| Compound | Symmetry | Case | Method | Remark | Result | expt. |
|---|---|---|---|---|---|---|
| CSi5 | C2/m | B substituting for Si (site 1 of 3), 10% B | MS2 | - | density of states within about 0.4 eV of the Fermi energy 0.128 states/eV per atom | - |
| ordered SrIn0.5Al3.5 | C2 | neutral strontium vacancy (V_Sr), 30 atoms per supercell | r2SCAN | - | mean outward displacement of first-shell atoms from the defect site -0.025 Å; largest host-atom relaxation distance 0.138 Å | - |
| TaS2 | R-3m | iodine substituting for sulfur (I_S) (site 2 of 2), 1 out of 16 | r2SCAN+rVV10 | - | density of states within about 0.4 eV of the Fermi energy 0.479 states/eV per atom | - |
| Sn2GeSe6 | P-31m | neutral selenium vacancy (V_Se), 27 atoms per supercell | rev-vdW-DF2 | - | theoretical energy gap between occupied and unoccupied states 0.000 eV | - |
| Ba4ZrO6 | R-3c | - | PBE | doubtful: it includes the strain energy of another functional's geometry | formation energy -2.80 eV atom⁻¹ | - |
| B19 WIr | - | - | PET-MAD-S 1.6 (machine-learned potential) | - | atomic volume 14.9 Å^3/atom | volume 14.78 Å³/atom (diffraction) |
| PbCdSSe | R3m | (11-20)-oriented surface, 8.3-Å-thick slab | PBEsol | - | IP 5.01 eV | - |
| TiCoNi2Si2 | Pmc2_1 | (0 1 0)-oriented surface, 13.7-Å-thick slab | LDA | - | ⟨d_NN⟩ 2.279 Å; slab thickness between the outermost nuclei 12.34 Å; shortest interatomic distance 2.138 Å | - |
| NiAs-type AlAs | - | (11-20)-oriented surface, 7.5-Å-thick slab | PBEsol | doubtful | density of states within about 0.4 eV of the Fermi energy 0.235 states/eV per atom | - |
| TlBiSeTe | R3m | (11-20)-oriented surface, 6.6-Å-thick slab | PBEsol | - | ⟨d_NN⟩ 2.836 Å; slab thickness between the outermost nuclei 4.499 Å; shortest interatomic distance 2.777 Å | - |
| Ta2Co | I4/mcm | (1 0 1)-oriented surface, 7.7-Å-thick slab | PBE | - | ⟨d_NN⟩ 2.495 Å; slab thickness between the outermost nuclei 6.160 Å; shortest interatomic distance 2.411 Å | - |
| Ta3Ti | Fm-3m | (110) surface, 9.3 Å film | PBE | - | surface energy 2.17 J/m^2 | - |
| L12 PtAu3 | - | - | SevenNet-0 (machine-learned potential) | - | atomic volume 17.4 Å^3/atom | - |
| GaAs | - | (110)-oriented film, roughly 10 Å in thickness, outermost As sites occupied by Sb | HSE06@PBE | - | CBM depth below vacuum 3.87 eV | - |
| MnFePtNi | P4mm | (110) surface, 11.4 Å film | r2SCAN | - | net magnetic moment μ 2.05 μB per atom | - |
| YOCl | - | ultrathin sheet | PBE | - | CBM depth below vacuum 2.32 eV | - |
| LuN | Fm-3m | (001) surface, 7.1 Å film | PET-MAD-S 1.6 (machine-learned potential) | - | surface energy 1.54 J/m^2 | - |
| ordered GeS0.5Se0.25Te0.25 | - | ultrathin sheet | r2SCAN+rVV10 | doubtful | CBM depth below vacuum 3.32 eV | - |
| MoW2GeSi5 | Cm | - | rSCAN | doubtful: it includes the strain energy of another functional's geometry | ΔE_mix vs. Cm W3GeSi5 and Cm Mo3GeSi5 -0.936 meV atom⁻¹ | - |
| Mg2ZnO3 | C2/m | (100) surface, 12.8 Å film | PBE+D3(BJ) | - | CBM depth below vacuum 2.91 eV | - |
| CoFe | Cmmm | (1 0 0)-oriented surface, 7.1-Å-thick slab | PBE | - | electron work function 3.99 eV | - |
| HfZrN2 | P-6m2 | - | PBEsol | - | atomic volume 11.6 Å^3/atom | - |
| HfZr3CN3 | R3m | neutral H interstitial, 32-atom cell | PBE | - | density of states within about 0.4 eV of the Fermi energy 0.297 states/eV per atom | - |
| altaite (PbTe) | - | neutral native lead interstitial (Pb_i), Te-rich environment, 32 atoms per supercell | PBE | doubtful: it includes the strain energy of another functional's geometry | E_form 3.84 eV | - |